Simulation summary

Task: estimate the G0W0 from r2SCAN result for Ba2CaO3 (P-3m1) (start: r²SCAN).
Answer: least direct gap by G0W0 from r2SCAN 4.41 eV and excess of the least direct gap over the band gap by G0W0 from r2SCAN 0.13 eV

Q: What does G0W0 from r2SCAN give for BiAsTe3 (P21/m) (start: r²SCAN)?
A: The least direct gap by G0W0 from r2SCAN is 1.06 eV and the excess of the least direct gap over the band gap by G0W0 from r2SCAN is 0.20 eV.

Task: estimate the G0W0 from r2SCAN result for In2SbP (I-42d) (start: r²SCAN).
Answer: least direct gap by G0W0 from r2SCAN 0.72 eV and excess of the least direct gap over the band gap by G0W0 from r2SCAN 0.00 eV

Q: What does G0W0 from r2SCAN give for Cs2Ti4O9 (C2/m) (start: r²SCAN)?
A: The least direct gap by G0W0 from r2SCAN is 5.30 eV and the excess of the least direct gap over the band gap by G0W0 from r2SCAN is 0.00 eV.

Q: What does G0W0 from r2SCAN give for Rb2HgSnTe4 (I-42m) (start: r²SCAN)?
A: The least direct gap by G0W0 from r2SCAN is 1.89 eV and the excess of the least direct gap over the band gap by G0W0 from r2SCAN is 0.27 eV.

Q: What does G0W0 from r2SCAN give for wurtz-kesterite Li2ZnSnSe4 (start: r²SCAN)?
A: The least direct gap by G0W0 from r2SCAN is 3.13 eV and the excess of the least direct gap over the band gap by G0W0 from r2SCAN is 0.00 eV.
As measured, Li2ZnSnSe4 (Pc) has a band gap of 2.0 eV (powder, diffuse reflectance).

Task: estimate the G0W0 from r2SCAN result for anti-Ruddlesden-Popper Ca4Sb2O (I4/mmm) (start: r²SCAN).
Answer: least direct gap by G0W0 from r2SCAN 2.37 eV and excess of the least direct gap over the band gap by G0W0 from r2SCAN 0.24 eV

Task: estimate the G0W0 from r2SCAN result for Rb2CuTaS4 (Fddd) (start: r²SCAN).
Answer: least direct gap by G0W0 from r2SCAN 3.93 eV and excess of the least direct gap over the band gap by G0W0 from r2SCAN 0.19 eV